DFT results

NaLiZnS₂ (No. 156) by DFT (r2SCAN) → enthalpy of formation -1.3 eV atom⁻¹
Zn₂PdO₄ (No. 91) by DFT (r2SCAN) → minimum Zn–O interatomic distance 1.96 Å, minimum Pd–O interatomic distance 1.99 Å
KPrPdO₃ (No. 12) by DFT (r2SCAN) → effective electron mass in the b direction 0.18 m_e, effective mass of electrons at an angle of 3° to the crystallographic a axis 8.4 m_e, electron effective mass in a direction tilted 3 degrees from the perpendicular to the ab plane 38 m_e
YbVO₃ (No. 2) by hybrid DFT (HSE06) → maximum absolute local magnetic moment on V (atomic-sphere integration) 1.50 μB, maximum absolute local magnetic moment on Yb (atomic-sphere integration) 0.97 μB [expt.: YbVO3 (Pnma): ordered moment = 1.37 μB (for V, 1.5 K, neutron powder diffraction)]
VRh6Zn (P4/mmm) by DFT (r2SCAN) → interband ε_2 at 0.5 eV 131, interband ε_2 at 0.75 eV 80, interband ε_2 at 1 eV 79, interband ε_2 at 1.25 eV 66, interband ε_2 at 1.5 eV 62, interband ε_2 at 2 eV 50
C₂₀H₂₀AsF₆O₄S₈ (No. 2) by r2SCAN+rVV10 → abs. cross section per particle volume (small sphere in water, 400–700 nm) 4.5 μm²/μm³, abs. cross section per particle volume (small sphere in water, 700–1350 nm) 3.0 μm²/μm³
Cs2BeTiS4 (Fddd) by r2SCAN+rVV10 shifted to the HSE06 gap → static refractive index n(0) 2.04, high-frequency dielectric constant 4.14, real part of the complex refractive index at 589 nm 2.13, optical birefringence (λ → ∞) 0.173, refractive-index anisotropy at 589 nm 0.223, Abbe number 15
Ba(AsF₆)₂ (No. 1) by GW (G0W0@r2SCAN) → calculated E_gap 11.0 eV
Hf3Ni4Ge2Si2 (Immm) by DFT (r2SCAN) → enthalpy of formation -0.8 eV atom⁻¹
LaSc2O2N (P-3m1) by DFT (r2SCAN) → worst-axis ρ_0λ 34.1 ×10⁻¹⁶ Ω m²
Fr2NaCmBr6 (Fm-3m) by hybrid DFT (HSE06) → calculated lowest direct bandgap 5.34 eV, calculated SOC-corrected band gap 5.04 eV
Ra₂YbSbO₆ (No. 225) by DFT (r2SCAN) → net spin moment 0.0 Bohr magnetons per atom
V₂Mo₃Cr₂ (No. 12) by DFT (r2SCAN) → elastic stiffness constant C44 89.7 GPa, elastic stiffness constant C55 111 GPa, elastic stiffness constant C66 97.3 GPa, elastic stiffness constant C15 -15.5 GPa, elastic stiffness constant C25 10.4 GPa, elastic stiffness constant C35 29.1 GPa
Nb₂Ni₃Zn (No. 69) by DFT (r2SCAN) → plasma frequency ω_p 4.66 eV, √⟨v_F²⟩ 4.16 ×10⁵ m/s, λ × ρ_0 10.1 ×10⁻¹⁶ Ω m², min. plasma freq. 3.88 eV, ħω_p (max) 5.90 eV, resistivity scaling figure of merit ρλ for the best axis 6.85 ×10⁻¹⁶ Ω m²
Zr4InGa (P4/mcc) by DFT (r2SCAN) → abs. cross section per particle volume (small sphere in water, 400–700 nm) 19 μm²/μm³, abs. cross section per particle volume (small sphere in water, 700–1350 nm) 6.6 μm²/μm³
CoPd₅ (No. 155) by DFT (r2SCAN) → crystallographic density D_x 11.2 g/cm³